Calculated properties

InAl4N2P3 [I-4m2]; MACE-MPA-0 (machine-learned potential) (remark: without LO-TO splitting); highest optical phonon frequency at Γ: 499 1/cm
CsTcI6 [R-3m]; LDA (remark: without LO-TO splitting); highest optical phonon frequency at Γ: 179 1/cm
Sc2Pd11AuIn2 [I4/mmm]; PET-OMat-S (machine-learned potential) (remark: without LO-TO splitting); highest optical phonon frequency at Γ: 214 1/cm
RhCo3Ni2Cu6 [I4/mmm]; r2SCAN (remark: without LO-TO splitting); highest optical phonon frequency at Γ: 266 1/cm
Cs2Li2HfS4 [C222]; PET-MAD-S 1.6 (machine-learned potential) (remark: without LO-TO splitting); highest optical phonon frequency at Γ: 420 1/cm
MgZrIrRh [P-42m]; MACE-MPA-0 (machine-learned potential) (remark: without LO-TO splitting); highest optical phonon frequency at Γ: 324 1/cm
Ca2LaYIn4Si4 [C2/m]; MACE-MPA-0 (machine-learned potential) (remark: without LO-TO splitting); highest optical phonon frequency at Γ: 298 1/cm
CaMgNiGa2 [P4/mmm]; PET-OMat-S (machine-learned potential) (remark: without LO-TO splitting); highest optical phonon frequency at Γ: 395 1/cm
Pb4CdTe5 [P-6m2]; PET-MAD-S 1.6 (machine-learned potential) (remark: without LO-TO splitting); highest optical phonon frequency at Γ: 134 1/cm
PbMgF4 [Cmcm]; PET-MAD-S 1.6 (machine-learned potential) (remark: without LO-TO splitting); highest optical phonon frequency at Γ: 601 1/cm
Fe2Co2Sn [R-3m]; r2SCAN (remark: without LO-TO splitting); highest optical phonon frequency at Γ: 254 1/cm
cubic K2SiF6 [Fm-3m]; PBEsol (remark: without LO-TO splitting); highest optical phonon frequency at Γ: 724 1/cm; vs observed: highest zone-centre phonon 722 cm⁻¹ (cubic, powder, infrared and INS)